Computed values

We ran PBEsol on TiVO4 (Cmmm) (-2.4% biaxial strain in the (100) plane) and found that its volume per atom is 9.6 A^3/atom.
When Cd4SSe2Te (#156) is calculated with Stillinger-Weber (force field), the volume per atom is 28.4 A^3/atom.
When BaZrFe4P4 (#12) (+1.6% biaxial strain parallel to (100)) is calculated with PBE, the volume per atom is 15.0 A^3/atom.
When Fe3Ni4 (C2/m) is calculated with EAM (force field), the volume per atom is 10.7 A^3/atom.
When monoclinic InSe is calculated with PET-OMAD-S+D3(BJ) (machine-learned potential), the volume per atom is 23.8 A^3/atom.
We ran PBE on NbAs (#187) and found that its volume per atom is 17.8 A^3/atom. Experiment gives NbAs (I41md) a volume of 17.39 Å³/atom (diffraction).
When B2 MnRh is calculated with LDA, the volume per atom is 12.9 A^3/atom. Experiment gives MnRh (Pm-3m) a volume of 14.20 Å³/atom (diffraction).
We ran PW91 on ordered Cd0.8Hg0.2Se (#160) and found that its volume per atom is 30.0 A^3/atom.
We ran MACE-MPA-0 (machine-learned potential) on La3Ti2AlO9 (#123) and found that its volume per atom is 12.0 A^3/atom.
We ran CHGNet 0.3.0 (machine-learned potential) on rhombohedral KNbO3 ([11-20] axis strained uniaxially by -2%) and found that its volume per atom is 13.7 A^3/atom. Experimentally, unstrained KNbO3 (P4mm) has a volume of 12.98 Å³/atom (diffraction).
When Na3AgH4O4 (#8) ([010] axis strained uniaxially by -0.75%) is calculated with PBEsol, the volume per atom is 10.3 A^3/atom.
We ran PET-OMat-S (machine-learned potential) on MgZnO2 (R3m) (at 0.5 GPa) and found that its volume per atom is 12.3 A^3/atom.
We ran SevenNet-0 (machine-learned potential) on Sc2Ni2In (P4/mbm) and found that its volume per atom is 17.2 A^3/atom.
We ran r2SCAN on WMo2Al (#40) ([001] axis strained uniaxially by +2.4%) and found that its volume per atom is 15.4 A^3/atom.
When zinc blende GaAs (#216) is calculated with GFN1-xTB (tight binding), the volume per atom is 24.1 A^3/atom. Experiment gives it a volume of 22.59 Å³/atom (diffraction).
We ran LDA on HfWO5 (#107) and found that its volume per atom is 18.8 A^3/atom.
We ran MACE-MPA-0 (machine-learned potential) on TiNbMoSi6 (P2) (+1.5% biaxial strain in the (001) plane) and found that its volume per atom is 14.4 A^3/atom.
When CuGeO2 (P4/nmm) is calculated with rVV10, the volume per atom is 14.6 A^3/atom.
We ran PBE+D3(BJ) on SbScSe2Te (#160) and found that its volume per atom is 26.2 A^3/atom.
We ran PET-MAD-S 1.6 (machine-learned potential) on SnGe2Si3N8 (#6) and found that its volume per atom is 11.9 A^3/atom.
When Cs2TaNbO6 (P4/mmm) is calculated with LDA, the volume per atom is 13.4 A^3/atom.
We ran PBEsol on La2Ti2O7 (#36) and found that its volume per atom is 12.4 A^3/atom. Experimentally, La2Ti2O7 (P21) has a volume of 12.65 Å³/atom (diffraction).
When Rb2WO4 (#12) (+0.75% biaxial strain parallel to (001)) is calculated with PBEsol, the volume per atom is 20.3 A^3/atom. As measured, unstrained Rb2WO4 (C2/m) has a volume of 20.38 Å³/atom (diffraction).
When ordered AlSe0.5S0.5 (#160) (+2.4% biaxial strain parallel to (0001)) is calculated with PBE+D3(BJ), the volume per atom is 23.7 A^3/atom.